[r2SCAN+rVV10] RaSrSb (space group I4/mmm, No. 139): formation energy = -1.04 eV per atom
[HSE06, of the electrons alone, at long wavelengths] olivine-type CaMgGeO4: birefringence = 0.042, refractive index = 1.691
[r2SCAN+D4] ZrTe2Br5 (space group C2/m, No. 12): magnetic moment = 0.00 μB per atom
[DFT (r2SCAN)] Cs2HBr3Cl2 (space group R-3m, No. 166): formation energy = -1.23 eV per atom
[DFT (r2SCAN)] LiIrB (space group Fddd, No. 70): magnetic moment = 0.00 μB per atom
[r2SCAN+rVV10, from the optical spectrum] Lu2HfSe4 (space group Cmmm, No. 65): plasma energy of the free electrons = 4.17 eV
[DFT (r2SCAN)] Mg2Ag2In (space group I4mm, No. 107), no spin: volume = 19.4 Å³ per atom
[r2SCAN+rVV10] YAgCdP2 (space group P3m1, No. 156): lowest optical vibration at Γ = 81 cm⁻¹, highest vibration at Γ, with the longitudinal shift = 303 cm⁻¹
[r2SCAN+rVV10] PbCuScS3 (space group Cmcm, No. 63): static dielectric constant = 74.1
[r2SCAN+rVV10] KAsF6 (space group R-3): volume = 14.4 Å³ per atom; vs experiment: volume = 14.17 Å³/atom (291 K, diffraction)
[DFT (r2SCAN)] Ra2SiO4 (space group Pnma, No. 62): calculated least direct gap = 5.02 eV
[the Bethe-Salpeter equation (on r2SCAN's bands)] antifluorite Na2O: binding energy of the lowest singlet exciton by the Bethe-Salpeter equation = 0.657 eV, height of the first bright exciton above the lowest singlet = 0.000 meV, total oscillator strength of the first bright exciton = 3.95 per nm³, best-polarised oscillator strength of the first bright exciton = 4.0 per nm³, height of the lowest singlet exciton above the lowest triplet = 99.8 meV
[r2SCAN+rVV10] CsAuSe4 (space group C2/m, No. 12) (remark: without LO-TO splitting): highest zone-center phonon = 279 cm⁻¹
[DFT (r2SCAN)] YAl6SiP8 (space group P3m1): density = 2.65 g/cm³, energy above competing phases = 105 meV/atom, cohesive energy = 4.30 eV/atom, states at Fermi level = 0.15 per eV per atom
[DFT (r2SCAN)] Zr6PtBi2 (space group P-62m, No. 189): volume = 22.8 Å³ per atom
[r2SCAN, of the electrons alone, at long wavelengths] Ag3Pb2Mg2F11 (space group P-1): refractive index = 1.786, birefringence = 0.044